| Formula | Space group | Theory | Result | expt. |
|---|---|---|---|---|
| Sc2Ir3AuZn2 | P4/mmm | DFT (PBEsol) | smallest principal value of the phonon-limited resistivity tensor at 300 K 7.20 μΩ-cm; ratio of the resistivity along the least conductive direction to that along the most conductive 1.28; resistivity due to phonon scattering at 77 K, calculated with Ziman's formula 1.61 μΩ-cm; phonon-limited temperature coefficient of resistivity α (300 K) 0.35 % per K; Drude transport lifetime τtr at T = 300 K 27.9 fs; plasma frequency (PBEsol) 4.57 eV | - |
| WNaSbO₆ | #146 | r2SCAN meta-GGA | crystallographic density Dx 6.41 g/cc; E_hull (compound itself excluded from the hull) 59 meV per atom; cohesion energy 5.14 eV/atom | - |
| calcite-type cadmium(II) carbonate | - | r2SCAN meta-GGA | mean atomic volume 11.5 Å³ per atom | volume = 11.39 Å³/atom (diffraction) |
| Ga₂GeTe | #26 | r2SCAN+rVV10, averaged at 300 K | average effective mass of holes 0.71 m₀ | - |
| Ag₃KSe₂ | #12 | r2SCAN meta-GGA | ε∞ 8.07; frequency of the softest optical mode at the Brillouin-zone center 19 cm⁻¹; max. Gamma-point phonon frequency (incl. LO/TO splitting) 171 cm⁻¹ | - |
| Sn₃Cd₃Lu₂ | #166 | DFT-LDA | net spin moment 0.00 μB per atom | - |
| Au₃AgS₂ | #166 | r2SCAN+rVV10 | mean atomic volume 22.7 Å³ per atom | - |
| cubic potassium hexachlorotellurate(IV) | - | r2SCAN+rVV10 | formation energy from the elements -1.51 eV/atom | - |
| paraelectric SbSI | Pnma | r2SCAN+D4 | mean atomic volume 30.6 Å³ per atom | volume = 29.49 Å³/atom (diffraction) |
| YbRh6P4 | P-6m2 | r2SCAN meta-GGA | formation energy from the elements -0.95 eV/atom | - |
| CsCl-type TlBr | Pm-3m | r2SCAN meta-GGA | ε∞ 5.67 | electronic permittivity = 5.4 (table mostly at 300 K) |
| Sc₂CN | #166 | r2SCAN meta-GGA | crystallographic density Dx 3.96 g/cc; density of states at the Fermi level 0.41 per eV per atom | - |
| niobium(V) oxynitride | #109 | r2SCAN+rVV10 | εs 58.5 | - |
| CaLiGe₂ | #62 | DFT (PBEsol) | minimum plasma energy ħω_p over all directions 2.25 eV; largest plasma energy ħω_p along any direction 3.63 eV; Fermi velocity (RMS average) 4.46 10⁵ m/s; electron mean free path–resistivity product λρ_0 27.9 10⁻¹⁶ Ω m²; resistivity times electron mean free path along the axis where the product is smallest 17.9 10⁻¹⁶ Ω m²; (ρλ)_max (worst axis) 44.1 10⁻¹⁶ Ω m² | - |
| AgKO₂ | #63 | HSE06 hybrid DFT | computed electronic band gap 2.64 eV | - |
| KNO3 | R3m | r2SCAN meta-GGA | net spin moment 0.00 μB per atom | - |
| magnesium nitride chloride | #166 | r2SCAN meta-GGA | mean atomic volume 14.0 Å³ per atom | - |
| Cs₅SiP₃ | #62 | HSE06 hybrid DFT | computed smallest direct gap 1.76 eV | - |
| PbZr₃ | #139 | r2SCAN meta-GGA | ρ(300 K) for 8 nm × 8 nm wire from r2SCAN 66.9 μΩ-cm | - |
| Au₄BaK | #191 | PBEsol, harmonic | PBEsol frequency of the lowest zone-center optical mode (imaginary given as negative) 39 cm⁻¹; highest zone-centre vibrational frequency in PBEsol neglecting LO–TO splitting 133 cm⁻¹; lowest phonon frequency at cell-doubling q-points (PBEsol, negative if imaginary) 17 cm⁻¹; PBEsol minimum phonon frequency ω_min (negative if imaginary, otherwise set to 0) 0 cm⁻¹; highest phonon frequency calculated with PBEsol 133 cm⁻¹; mean vibrational frequency calculated with the PBEsol functional 79 cm⁻¹ | - |
| GaBaGeH | #156 | HSE06 hybrid DFT | computed smallest direct gap 0.95 eV | - |
| InRhCa | #62 | r2SCAN meta-GGA | crystallographic density Dx 6.54 g/cc; cohesion energy 3.92 eV/atom; density of states at the Fermi level 0.51 per eV per atom | - |
| TeCl | C2/m | r2SCAN meta-GGA | ε∞ 7.99 | - |
| Heusler Ru2TiSn | Fm-3m | r2SCAN meta-GGA | net spin moment 0.00 μB per atom | - |
| CsClF | #139 | a learned potential, harmonic, on a structure that the potential relaxed and DFT didn't | frequency of the softest zone-centre optic mode with a machine-learning interatomic potential (negative when imaginary) 36 cm⁻¹; MLIP highest zone-center phonon frequency without the non-analytical correction 481 cm⁻¹; MLIP-predicted frequency of the softest cell-doubling mode (negative for an unstable mode) 15 cm⁻¹; most negative phonon frequency (MLIP, 0 if no imaginary modes) 0 cm⁻¹; maximum phonon frequency (machine-learning potential) 482 cm⁻¹; average vibrational frequency calculated with a machine-learned force field 137 cm⁻¹ | - |
| Ti₃Pb₂O₈ | #12 | r2SCAN+rVV10 | formation energy from the elements -2.74 eV/atom | - |
| demicheleite-(Br) (bismuth thiobromide) | - | r2SCAN, averaged at 300 K | average effective mass of holes 1.50 m₀ | - |
| L21 AlPd₂Sc | - | r2SCAN meta-GGA | formation energy from the elements -0.96 eV/atom | - |
| Bi2Se3 | C2/m | r2SCAN+rVV10 | wavenumber of the softest optical phonon 30 cm⁻¹; max. Gamma-point phonon frequency (incl. LO/TO splitting) 192 cm⁻¹ | - |
| bromine(I) chloride | #63 | HSE06 hybrid DFT | computed smallest direct gap 3.10 eV | - |
| LAH | #65 | r2SCAN meta-GGA | mean atomic volume 8.6 Å³ per atom | LiAlH4 (P21/c): volume = 11.47 Å³/atom (diffraction) |
| antiperovskite InNd₃C | - | r2SCAN meta-GGA | crystallographic density Dx 6.87 g/cc; E_hull (compound itself excluded from the hull) -40 meV per atom; density of states at the Fermi level 0.30 per eV per atom | - |